Relaxed structures from a DFT study of interstitial Mn in HfSiO4 (I41/amd)

They can include metastable forms and reference structures, such as a clean host or a free molecule. Learned potentials proposed many of the starting structures, and made any amorphous part.

A periodic cell (Hf16MnO64Si16, charge +1, atomic moments summing to 3.8 μB), relaxed in r2SCAN with forces of up to 0.16 eV/Å left:
97
Lattice="6.5812 -6.5812 5.9708 6.5812 6.5812 5.9708 -6.5812 -6.5812 5.9708" pbc="T T T"
O 1.184 -1.677 2.626
O -1.226 -1.644 2.653
Si -0.013 -1.652 3.731
Hf 3.166 1.756 3.728
O 3.254 -2.887 4.133
O 3.034 -0.467 4.192
O -0.01 -2.872 4.795
O 0.002 -0.44 4.815
Hf -0.003 -4.935 5.213
Si 3.207 -1.714 5.249
O 2.068 -4.954 5.64
O 4.503 -4.937 5.639
O 4.511 1.594 5.6
O -4.506 -4.999 5.652
O -2.069 -4.937 5.657
O 2.062 1.704 5.653
O 4.504 -1.63 6.234
O 2.045 -1.719 6.358
Si -3.29 -4.96 6.731
Si 3.286 -4.945 6.718
Hf 6.591 -1.672 6.744
Hf -0.02 -1.64 6.72
Si 3.3 1.632 6.708
Hf 6.567 4.939 6.72
O 6.56 -6.163 7.136
O 0.051 -3.705 7.086
O 6.553 -3.73 7.143
O 6.573 0.422 7.108
O 6.575 2.854 7.137
O -0.021 -6.16 7.192
O -3.248 -6.17 7.839
O 3.279 -6.162 7.797
O -3.362 -3.719 7.783
O 3.297 -3.727 7.798
O 3.279 0.411 7.781
O 3.338 2.848 7.787
Hf -3.371 -8.298 8.178
Hf 3.317 -8.24 8.202
Si 0.048 -4.874 8.189
Si 6.534 -4.947 8.211
Hf 3.276 -1.655 8.226
Si 6.575 1.624 8.21
O 1.258 -8.305 8.581
O -1.22 -1.659 8.623
O 1.214 -1.645 8.643
O 5.359 -1.648 8.61
O 7.786 -1.638 8.628
O -1.188 -8.336 8.676
O -1.199 -4.722 9.247
O 5.33 -4.956 9.293
O 1.226 -4.915 9.302
O 7.732 -4.942 9.298
O 5.363 1.621 9.291
O 7.796 1.623 9.282
Si 0.121 -8.355 9.703
Hf 3.297 -4.951 9.706
Si -0.007 -1.644 9.706
Si 6.566 -1.646 9.704
Hf 3.29 1.634 9.706
Hf 9.873 1.627 9.702
Mn -1.649 -6.601 9.77
O 3.277 -9.461 10.124
O 3.28 -7.026 10.116
O 3.297 -2.872 10.124
O 9.866 -2.809 10.107
O 3.306 -0.44 10.117
O 9.879 -0.408 10.114
O 0.134 -7.052 10.741
O 0.064 -9.496 10.822
O 6.563 -2.864 10.781
O 0.018 -2.842 10.809
O -0.018 -0.434 10.786
O 6.565 -0.436 10.795
Hf 0.002 -11.556 11.21
Si 3.283 -8.24 11.198
Hf 0.068 -4.868 11.233
Hf 6.568 -4.945 11.201
Si 3.299 -1.653 11.198
Si 9.87 -1.612 11.196
O 4.515 -4.955 11.612
O 2.093 -4.942 11.617
O 2.068 -8.225 12.283
O 4.501 -8.244 12.275
O 4.499 -1.655 12.302
O 2.072 -1.65 12.273
O 8.652 -1.63 12.263
O 11.085 -1.64 12.273
Si 3.308 -4.962 12.69
Hf 6.592 -1.663 12.665
O 6.584 -6.156 13.102
O 6.566 -3.724 13.1
O 3.301 -6.171 13.767
O 3.288 -3.746 13.763
Hf 3.286 -8.227 14.173
Si 6.583 -4.941 14.182
O 5.369 -4.937 15.265
O 7.804 -4.939 15.257

A periodic cell (Hf16MnO64Si16, charge +1, atomic moments summing to 3.8 μB), relaxed in r2SCAN with forces of up to 0.28 eV/Å left:
97
Lattice="6.5812 -6.5812 5.9708 6.5812 6.5812 5.9708 -6.5812 -6.5812 5.9708" pbc="T T T"
O -1.219 -1.627 2.652
O 1.211 -1.619 2.656
Si -0.007 -1.603 3.727
Hf 3.29 1.666 3.753
O 3.294 -2.853 4.146
O 3.298 -0.424 4.116
O 0.017 -2.815 4.803
O -0.013 -0.401 4.809
Hf 0.086 -4.832 5.18
Si 3.294 -1.625 5.219
O -4.541 -4.879 5.607
O 2.105 -4.918 5.616
O 4.515 -4.94 5.631
O 2.081 1.634 5.64
O 4.509 1.639 5.632
O -2.104 -4.708 5.671
Mn -1.675 -6.593 6.309
O 2.076 -1.623 6.295
O 4.506 -1.623 6.302
Si 3.307 -4.933 6.712
Si -3.393 -4.796 6.721
Hf -0.003 -1.628 6.715
Hf 6.581 -1.635 6.713
Si 3.297 1.637 6.719
Hf 6.568 4.949 6.718
O 6.585 -6.137 7.125
O 0.045 -3.706 7.12
O 6.593 -3.703 7.134
O 6.566 0.437 7.13
O 6.566 2.872 7.136
O 0.127 -6.145 7.171
O -3.282 -6.118 7.717
O 3.29 -6.148 7.793
O -3.376 -3.666 7.848
O 3.301 -3.713 7.774
O 3.297 0.434 7.819
O 3.3 2.86 7.794
Hf -3.335 -8.293 8.245
Hf 3.302 -8.218 8.217
Si 0.046 -4.895 8.226
Si 6.588 -4.924 8.209
Hf 3.292 -1.653 8.189
Si 6.571 1.652 8.208
O 1.226 -8.274 8.639
O -1.222 -8.196 8.585
O -1.215 -1.653 8.623
O 5.357 -1.652 8.642
O 1.223 -1.62 8.623
O 7.797 -1.592 8.627
O 7.811 -4.954 9.283
O -1.216 -4.915 9.253
O 1.236 -4.913 9.315
O 5.371 -4.916 9.286
O 5.368 1.652 9.311
O 7.802 1.661 9.277
Si -0.016 -8.218 9.693
Hf 3.303 -4.954 9.695
Si 0.003 -1.639 9.7
Si 6.586 -1.635 9.705
Hf 9.882 1.642 9.698
Hf 3.27 1.681 9.675
O 3.203 -2.891 10.05
O 3.289 -9.43 10.101
O 3.293 -7.006 10.114
O 9.89 -2.855 10.131
O 9.885 -0.421 10.119
O 3.342 -0.429 10.21
O -0.042 -9.435 10.771
O -0.004 -6.997 10.765
O 0.003 -2.856 10.78
O 6.647 -2.862 10.772
O 0.003 -0.423 10.78
O 6.566 -0.41 10.801
Hf -0.024 -11.508 11.188
Si 3.288 -8.221 11.194
Hf 0.009 -4.927 11.202
Hf 6.581 -4.937 11.187
Si 3.21 -1.749 11.171
Si 9.906 -1.637 11.196
O 2.072 -4.935 11.619
O 4.505 -4.922 11.605
O 4.458 -1.939 12.237
O 2.066 -8.222 12.265
O 4.503 -8.232 12.275
O 2.051 -1.671 12.292
O 8.709 -1.64 12.288
O 11.111 -1.631 12.277
Si 3.291 -4.938 12.687
Hf 6.695 -1.755 12.707
O 6.571 -6.176 13.1
O 6.592 -3.775 13.095
O 3.303 -6.15 13.766
O 3.266 -3.741 13.794
Hf 3.287 -8.19 14.19
Si 6.58 -4.974 14.182
O 7.797 -4.955 15.252
O 5.364 -4.943 15.256

A periodic cell (Hf16MnO64Si16, atomic moments summing to 2.9 μB), relaxed in r2SCAN with forces of up to 0.18 eV/Å left:
97
Lattice="6.5812 -6.5812 5.9708 6.5812 6.5812 5.9708 -6.5812 -6.5812 5.9708" pbc="T T T"
O 1.188 -1.648 2.629
O -1.235 -1.778 2.667
Si 0.005 -1.691 3.738
Hf 3.297 1.643 3.728
O 3.22 -2.836 4.101
O 3.267 -0.42 4.15
O 0.03 -2.886 4.825
O -0.029 -0.437 4.77
Hf 0.054 -4.956 5.243
Si 3.267 -1.654 5.213
O 4.512 -4.754 5.487
O -4.5 -4.953 5.623
O 2.133 -4.99 5.634
O -2.056 -4.945 5.64
O 2.067 1.618 5.637
O 4.499 1.636 5.638
O 2.06 -1.654 6.303
O 4.496 -1.672 6.279
Si 3.4 -5.009 6.727
Si -3.284 -4.939 6.706
Hf -0.006 -1.659 6.719
Hf 6.574 -1.619 6.7
Si 3.281 1.595 6.714
Hf 6.603 4.895 6.691
O -0.007 -6.159 7.147
O 0.014 -3.727 7.13
O 6.637 -3.67 7.09
O 6.569 0.428 7.131
O 6.601 2.845 7.122
O 6.686 -6.118 7.154
O -3.305 -6.153 7.791
O 3.269 -3.752 7.807
O -3.301 -3.717 7.781
O 3.299 0.379 7.784
O 3.271 2.794 7.803
Mn 4.821 -6.461 7.949
O 2.848 -6.185 7.891
Hf 3.15 -8.323 8.232
Hf -3.318 -8.228 8.199
Si -0.016 -4.933 8.215
Si 6.659 -4.824 8.198
Hf 3.282 -1.691 8.197
Si 6.584 1.638 8.216
O 1.121 -8.265 8.608
O -1.278 -8.221 8.622
O 5.36 -1.654 8.609
O -1.222 -1.646 8.613
O 1.206 -1.64 8.632
O 7.794 -1.638 8.63
O -1.246 -4.935 9.276
O 1.147 -4.871 9.349
O 5.395 -4.865 9.271
O 7.823 -4.881 9.305
O 5.368 1.646 9.288
O 7.797 1.635 9.294
Si -0.068 -8.218 9.697
Hf 3.195 -4.921 9.715
Si -0.017 -1.633 9.702
Si 6.569 -1.646 9.697
Hf 3.307 1.617 9.705
Hf 9.879 1.661 9.7
O 3.228 -9.469 10.134
O 3.321 -7.025 10.12
O 3.272 -2.865 10.114
O 9.882 -2.867 10.112
O 3.294 -0.439 10.108
O 9.881 -0.434 10.12
O -0.013 -9.429 10.765
O -0.035 -6.998 10.77
O 6.554 -2.866 10.771
O -0.031 -2.85 10.786
O -0.033 -0.419 10.788
O 6.569 -0.435 10.783
Hf 0.008 -11.484 11.129
Si 3.285 -8.24 11.199
Hf -0.019 -4.929 11.2
Hf 6.578 -4.934 11.195
Si 9.854 -1.653 11.193
Si 3.287 -1.648 11.186
O 2.06 -4.954 11.617
O 4.502 -4.948 11.595
O 8.62 -1.709 12.25
O 4.509 -8.262 12.267
O 2.066 -8.201 12.273
O 4.497 -1.65 12.265
O 2.071 -1.649 12.259
O 11.063 -1.64 12.294
Si 3.293 -4.95 12.682
Hf 6.552 -1.65 12.677
O 6.597 -6.165 13.073
O 6.581 -3.731 13.075
O 3.279 -3.722 13.745
O 3.299 -6.164 13.759
Si 6.594 -4.948 14.149
Hf 3.284 -8.227 14.178
O 5.376 -4.946 15.208
O 7.801 -4.95 15.241

A periodic cell (Hf16MnO64Si16, atomic moments summing to 2.9 μB), relaxed in r2SCAN with forces of up to 0.20 eV/Å left:
97
Lattice="6.5812 -6.5812 5.9708 6.5812 6.5812 5.9708 -6.5812 -6.5812 5.9708" pbc="T T T"
O -1.204 -1.625 2.642
O 1.229 -1.64 2.619
Si 0.021 -1.631 3.708
Hf 3.283 1.629 3.712
O 3.312 -2.855 4.123
O 3.296 -0.427 4.117
O 0.039 -2.853 4.779
O 0.022 -0.421 4.794
Hf 0.01 -4.925 5.204
Si 3.295 -1.637 5.194
O -4.491 -4.924 5.625
O -2.059 -4.941 5.619
O 2.088 -4.936 5.605
O 4.528 -4.933 5.624
O 2.069 1.647 5.622
O 4.512 1.65 5.603
O 2.088 -1.636 6.275
O 4.511 -1.635 6.268
Si -3.271 -4.967 6.699
Si 3.297 -4.933 6.691
Hf 6.557 -1.682 6.667
Hf 0.036 -1.633 6.69
Si 3.296 1.659 6.688
Hf 6.602 4.976 6.685
O -0.012 -6.152 7.084
O 6.598 -6.141 7.114
O 0.008 -3.715 7.085
O 6.574 -3.725 7.104
O 6.475 0.476 7.133
O 6.548 2.92 7.078
O -3.286 -6.188 7.765
O 3.296 -6.147 7.768
O -3.255 -3.768 7.789
O 3.307 -3.705 7.755
Mn 8.364 0.108 7.786
O 3.322 0.447 7.773
O 3.309 2.878 7.767
Hf -3.274 -8.259 8.173
Hf 3.306 -8.21 8.198
Si -0.007 -4.934 8.157
Si 6.59 -4.93 8.198
Hf 3.33 -1.627 8.181
Si 6.521 1.762 8.185
O -1.199 -8.207 8.614
O 1.229 -8.21 8.596
O -1.111 -1.667 8.593
O 7.835 -1.742 8.628
O 1.289 -1.626 8.607
O 5.407 -1.638 8.579
O 1.215 -4.936 9.21
O 7.785 1.686 9.249
O -1.208 -4.932 9.256
O 5.377 -4.928 9.275
O 7.806 -4.924 9.271
O 5.352 1.722 9.288
Si 0.024 -8.198 9.684
Hf 3.294 -4.895 9.676
Si 6.589 -1.674 9.691
Si 0.078 -1.62 9.68
Hf 3.291 1.662 9.688
Hf 9.976 1.668 9.691
O 3.385 -2.809 10.042
O 3.29 -9.427 10.098
O 3.286 -6.991 10.107
O 9.939 -2.876 10.123
O 3.325 -0.397 10.103
O 9.865 -0.432 10.118
O 0.013 -2.831 10.749
O 6.608 -0.425 10.729
O 0.03 -9.418 10.764
O 0.041 -6.985 10.773
O 6.573 -2.871 10.777
O 0.043 -0.401 10.753
Hf 0.009 -4.882 11.107
Hf 0.031 -11.497 11.182
Si 3.316 -8.212 11.179
Hf 6.541 -4.94 11.195
Si 3.326 -1.633 11.162
Si 9.889 -1.648 11.191
O 2.085 -4.669 11.412
O 4.466 -4.971 11.586
O 4.547 -8.262 12.238
O 2.095 -1.653 12.226
O 2.099 -8.216 12.275
O 8.664 -1.662 12.257
O 4.53 -1.644 12.255
O 11.107 -1.616 12.264
Si 3.191 -4.977 12.656
Hf 6.594 -1.647 12.671
O 6.599 -6.145 13.099
O 6.581 -3.712 13.083
O 3.309 -3.733 13.756
O 3.727 -6.154 13.872
Hf 3.44 -8.308 14.199
Si 6.606 -4.919 14.167
O 7.835 -4.921 15.23
O 5.443 -4.856 15.3

A periodic cell (Hf16MnO64Si16, charge +1, atomic moments summing to 3.8 μB), relaxed in r2SCAN with forces of up to 0.17 eV/Å left:
97
Lattice="6.5812 -6.5812 5.9708 6.5812 6.5812 5.9708 -6.5812 -6.5812 5.9708" pbc="T T T"
O 1.229 -1.629 2.645
O -1.225 -1.706 2.67
Si 0.002 -1.649 3.737
Hf 3.316 1.667 3.765
O 3.291 -0.43 4.13
O 3.302 -2.864 4.165
O 0.039 -2.861 4.815
O -0.013 -0.419 4.802
Hf 0.027 -4.931 5.219
Si 3.289 -1.632 5.234
O 2.068 -4.944 5.646
O 4.476 -4.909 5.616
O -2.031 -4.848 5.595
O 2.071 1.641 5.622
O 4.497 1.639 5.647
O -4.483 -4.942 5.727
O 2.073 -1.631 6.31
O 4.509 -1.626 6.306
Si 3.28 -4.934 6.725
Si -3.162 -4.833 6.723
Hf 0.001 -1.643 6.728
Hf 6.586 -1.627 6.725
Si 3.274 1.641 6.723
Hf 6.466 4.824 6.707
Mn -4.961 -6.547 7.145
O -0.013 -6.144 7.138
O -0.005 -3.711 7.147
O 6.546 -3.69 7.122
O 6.588 0.408 7.135
O 6.577 2.811 7.127
O 6.275 -6.099 7.173
O -3.07 -6.121 7.772
O 3.296 -6.147 7.808
O -3.242 -3.683 7.835
O 3.286 -3.716 7.795
O 3.274 0.429 7.809
O 3.27 2.857 7.801
Hf 3.282 -8.225 8.226
Si -0.003 -4.93 8.219
Si 6.468 -4.852 8.239
Hf 3.29 -1.651 8.211
Si 6.582 1.612 8.217
Hf -3.196 -8.313 8.258
O -1.176 -8.24 8.637
O 1.236 -8.214 8.633
O -1.216 -1.604 8.643
O 1.221 -1.64 8.645
O 5.36 -1.645 8.635
O 7.796 -1.645 8.633
O 7.789 -4.988 9.199
O -1.212 -4.931 9.314
O 1.212 -4.936 9.298
O 5.362 1.626 9.28
O 7.797 1.636 9.294
O 5.328 -4.847 9.363
Si 0.033 -8.218 9.715
Hf 3.265 -4.944 9.722
Si 0.002 -1.628 9.72
Si 6.579 -1.646 9.712
Hf 3.303 1.646 9.688
Hf 9.859 1.637 9.711
O 3.267 -9.453 10.13
O 3.301 -7.014 10.126
O 3.304 -2.876 10.099
O 9.842 -2.859 10.13
O 9.857 -0.426 10.128
O 3.3 -0.426 10.16
O 0.015 -9.435 10.786
O 0.011 -7.006 10.789
O -0.052 -2.87 10.774
O 6.603 -2.868 10.786
O 0.023 -0.423 10.828
O 6.568 -0.429 10.792
Hf -0.073 -11.472 11.172
Si 3.295 -8.23 11.205
Hf 0.003 -4.946 11.199
Hf 6.563 -4.936 11.225
Si 3.324 -1.687 11.188
Si 9.826 -1.642 11.201
O 2.071 -4.933 11.62
O 4.505 -4.945 11.641
O 2.079 -8.231 12.286
O 4.515 -8.234 12.28
O 2.079 -1.765 12.25
O 4.516 -1.688 12.289
O 11.025 -1.656 12.287
O 8.624 -1.631 12.285
Si 3.285 -4.95 12.702
Hf 6.589 -1.641 12.695
O 6.597 -6.149 13.112
O 6.596 -3.72 13.117
O 3.277 -6.159 13.781
O 3.301 -3.748 13.798
Hf 3.291 -8.199 14.193
Si 6.594 -4.937 14.194
O 5.366 -4.938 15.267
O 7.793 -4.938 15.298

A periodic cell (Hf16MnO64Si16, atomic moments summing to 2.9 μB), relaxed in r2SCAN with forces of up to 0.20 eV/Å left:
97
Lattice="6.5812 -6.5812 5.9708 6.5812 6.5812 5.9708 -6.5812 -6.5812 5.9708" pbc="T T T"
Mn 1.759 0.113 1.895
O -1.2 -1.646 2.633
O 1.225 -1.758 2.678
Si -0.019 -1.685 3.744
Hf 3.374 1.661 3.749
O 3.335 -2.885 4.173
O 3.253 -0.438 4.169
O -0.038 -2.882 4.831
O 0.007 -0.435 4.781
Si 3.282 -1.657 5.24
Hf -0.067 -4.95 5.251
O -4.524 -4.697 5.474
O -2.143 -4.985 5.64
O 2.043 -4.943 5.647
O 4.488 -4.945 5.63
O 2.064 1.637 5.632
O 4.506 1.638 5.651
O 2.059 -1.675 6.308
O 4.5 -1.621 6.315
Si -3.418 -4.992 6.718
Si 3.271 -4.933 6.713
Hf -0.01 -1.654 6.725
Hf 6.576 -1.618 6.707
Si 3.273 1.637 6.717
Hf 6.538 4.891 6.695
O -0.027 -3.722 7.138
O 6.518 -3.671 7.101
O 6.576 0.431 7.138
O 6.549 2.846 7.129
O -0.006 -6.156 7.155
O 6.458 -6.117 7.161
O 3.294 -6.147 7.797
O -3.288 -3.744 7.811
O 3.285 -3.713 7.791
O 3.272 0.422 7.793
O 3.286 2.864 7.782
O -2.869 -6.169 7.918
Hf -3.163 -8.32 8.25
Hf 3.304 -8.22 8.207
Si 0.001 -4.929 8.222
Si 6.494 -4.827 8.208
Hf 3.281 -1.641 8.221
Si 6.566 1.641 8.223
O -1.135 -8.258 8.616
O 1.265 -8.219 8.633
O 7.787 -1.65 8.614
O -1.223 -1.637 8.64
O 1.205 -1.639 8.621
O 5.353 -1.634 8.637
O 1.231 -4.931 9.284
O 5.327 -4.873 9.312
O 7.759 -4.891 9.276
O 5.353 1.639 9.3
O 7.782 1.647 9.296
O -1.161 -4.865 9.356
Si 0.053 -8.212 9.705
Hf 3.27 -4.93 9.71
Si 0.001 -1.628 9.709
Si 6.578 -1.642 9.703
Hf 9.843 1.621 9.71
Hf 3.268 1.673 9.708
O 3.361 -9.404 10.071
O 3.299 -6.991 10.128
O 3.265 -2.859 10.123
O 9.869 -2.863 10.12
O 3.263 -0.425 10.129
O 9.853 -0.436 10.114
O -0.011 -9.422 10.773
O 0.018 -6.992 10.777
O 6.595 -2.863 10.777
O 0.012 -2.846 10.792
O 0.017 -0.414 10.797
O 6.58 -0.432 10.79
Hf -0.018 -11.475 11.132
Si 3.301 -8.226 11.188
Hf 0.009 -4.926 11.206
Hf 6.568 -4.934 11.2
Si 3.292 -1.644 11.203
Si 9.855 -1.646 11.192
O 4.498 -4.954 11.614
O 2.067 -4.937 11.619
O 2.07 -8.248 12.252
O 4.506 -8.232 12.28
O 4.524 -1.696 12.261
O 2.079 -1.64 12.303
O 8.647 -1.647 12.273
O 11.072 -1.647 12.264
Si 3.286 -4.979 12.694
Hf 6.592 -1.646 12.687
O 6.547 -6.16 13.079
O 6.568 -3.726 13.081
O 3.269 -6.198 13.762
O 3.299 -3.781 13.783
Hf 3.285 -8.268 14.17
Si 6.552 -4.944 14.155
O 7.773 -4.948 15.209
O 5.348 -4.943 15.25

A periodic cell (Hf16MnO64Si16, atomic moments summing to 2.9 μB), relaxed in r2SCAN with forces of up to 0.11 eV/Å left:
97
Lattice="6.5812 -6.5812 5.9708 6.5812 6.5812 5.9708 -6.5812 -6.5812 5.9708" pbc="T T T"
O -1.251 -1.688 2.674
O 1.194 -1.742 2.678
Si -0.031 -1.669 3.742
Hf 3.324 1.659 3.741
O 3.286 -0.422 4.147
O 3.311 -2.872 4.184
O -0.009 -2.867 4.836
O -0.017 -0.426 4.797
Hf 0.019 -4.937 5.217
Si 3.287 -1.633 5.235
O 2.068 -4.939 5.647
O 4.484 -4.912 5.619
O -2.041 -4.846 5.581
O 2.068 1.639 5.623
O 4.497 1.641 5.637
O -4.488 -4.951 5.706
O 2.068 -1.636 6.31
O 4.505 -1.623 6.312
Si -3.183 -4.85 6.706
Si 3.285 -4.932 6.722
Hf -0.006 -1.644 6.721
Hf 6.583 -1.628 6.719
Si 3.276 1.642 6.714
Hf 6.503 4.866 6.683
O -0.001 -6.141 7.131
O -0.004 -3.71 7.149
O 6.551 -3.677 7.131
O 6.588 0.408 7.139
O 6.582 2.811 7.107
O 6.276 -6.083 7.171
Mn -4.937 -6.623 7.456
O -2.99 -6.081 7.768
O 3.288 -6.141 7.806
O -3.263 -3.676 7.81
O 3.29 -3.711 7.79
O 3.278 0.43 7.799
O 3.271 2.856 7.795
Hf 3.287 -8.223 8.209
Si 0.001 -4.932 8.217
Si 6.473 -4.852 8.234
Hf 3.292 -1.645 8.217
Si 6.585 1.626 8.208
Hf -3.217 -8.295 8.256
O -1.157 -8.218 8.63
O 1.248 -8.219 8.637
O -1.22 -1.622 8.626
O 1.218 -1.636 8.63
O 5.36 -1.645 8.635
O 7.793 -1.644 8.632
O 7.775 -4.953 9.234
O -1.197 -4.913 9.32
O 1.218 -4.939 9.292
O 5.363 1.638 9.269
O 7.794 1.638 9.296
O 5.329 -4.847 9.358
Si 0.037 -8.222 9.714
Hf 3.268 -4.938 9.723
Si -0.002 -1.633 9.704
Si 6.578 -1.645 9.712
Hf 3.298 1.648 9.693
Hf 9.867 1.646 9.706
O 3.27 -9.448 10.124
O 3.296 -7.005 10.126
O 3.297 -2.866 10.101
O 9.851 -2.86 10.122
O 3.303 -0.426 10.143
O 9.85 -0.424 10.12
O 0.015 -9.443 10.786
O 0.017 -7.006 10.79
O -0.028 -2.873 10.754
O 6.598 -2.867 10.786
O -0.001 -0.423 10.792
O 6.571 -0.425 10.785
Hf -0.037 -11.504 11.198
Si 3.289 -8.227 11.197
Hf 0.002 -4.937 11.202
Hf 6.569 -4.934 11.218
Si 3.318 -1.67 11.196
Si 9.829 -1.64 11.195
O 2.073 -4.941 11.614
O 4.505 -4.942 11.64
O 2.074 -8.225 12.278
O 4.508 -8.226 12.274
O 2.092 -1.749 12.259
O 4.536 -1.687 12.265
O 8.619 -1.637 12.272
O 11.023 -1.636 12.28
Si 3.283 -4.954 12.701
Hf 6.579 -1.641 12.704
O 6.589 -6.151 13.11
O 6.596 -3.724 13.116
O 3.279 -6.173 13.77
O 3.287 -3.769 13.803
Hf 3.284 -8.208 14.188
Si 6.592 -4.939 14.196
O 5.371 -4.941 15.273
O 7.8 -4.943 15.286
